Computed values

face-centered cubic Cd / DFT (PBEsol) (remark: doubtful) / average distance from each atom to its closest neighbor: 3.100 Å / average Cd-site bond length (12 nearest neighbors): 3.100 Å
AlInCu$_2$Fe$_2$ (space group P$\bar{6}$m2) / DFT (PBE) / volume per atom: 14.0 A^3/atom
MnCaF$_4$ (space group I4/mcm) / r²SCAN+rVV10 / magnetization M: 0.83 μB per atom
FeBi$_2$LaO$_6$ (space group R3), pressurized to 15 GPa / LAK / m$_h$* (harmonic average over directions): 2.069 m₀ / largest on-site spin moment: 4.096 μB
MnTe (space group P63/mmc) / DFT (PBEsol) / volume per atom: 21.5 A^3/atom; vs expt.: volume = 24.89 Å³/atom (diffraction)
Li$_5$AsCl$_2$ (space group R$\bar{3}$m), pressurized to 6 GPa / DFT (PBEsol) / volume per atom: 15.3 A^3/atom
ZnCoO$_2$ (space group Cm) / PET-OMat-S (machine-learned potential) / volume per atom: 12.3 A^3/atom
Ru$_2$Co$_2$GeSi$_3$ (space group Pm) / DFT (PBEsol) / E$_{form}$: -0.51 eV per atom
TaY$_2$PO$_8$ (space group Cm), at the lattice parameters of Ce$_2$TaPO$_8$ / HSE06+D3(BJ) / computed VBM–CBM gap: 4.13 eV
ordered Ta$_{0.2}$Nb$_{0.8}$N (space group Amm2), biaxially strained by +1.6% in the (010) plane / DFT (PBEsol) / maximum first-shell Ta–neighbour separation r$_{max}$: 2.230 Å / ε$_{zz}$ (z normal to the (010) plane): -0.920 %
monoclinic Ni2RuCoGe4 (space group Pm, #6), uniaxially strained by +2.4% along [010] / DFT (PBEsol) / a-axis lattice constant: 5.497 Å / lattice parameter b: 3.250 Å / lattice constant c: 6.037 Å / volumetric mass density: 8.744 g/cm³ / average distance from each atom to its closest neighbor: 2.357 Å / minimum first-shell coordination distance d$_{min}$ of Co: 2.365 Å
beta-MoSi$_2$ (space group P6$_2$22), biaxially strained by +3% in the (0001) plane / PET-OMat-S (machine-learned potential) / volume per atom: 14.1 A^3/atom; vs expt.: unstrained MoSi2 (I4/mmm): volume = 13.42 Å³/atom (diffraction)